According to r2SCAN, BaNbO3 (P63/mmc) has an E_form of -3.04 eV/atom.

According to r2SCAN, Lu2IrPt (#123) has an E_form of -1.17 eV/atom.

According to vdW-DF-cx, Cs2AgYCl6 (#225) has an E_form of -2.03 eV/atom.

At the r²SCAN+rVV10 level, Cs3Tl3As2 (#166) shows an E_form of -0.17 eV/atom.

According to r2SCAN, YPt (#221) has an E_form of -1.27 eV/atom. As measured, YPt (Pnma) has a formation enthalpy of -208 kJ/mol (powder, direct synthesis calorimetry at 1473 K).

At the r2SCAN level, NaCrVO6 (#143) shows an E_form of -2.05 eV/atom.

According to r²SCAN+rVV10, BiSeBr (#62) has an E_form of -0.61 eV/atom.

According to r2SCAN, Hf2PbS (P-6m2) has an E_form of -0.83 eV/atom.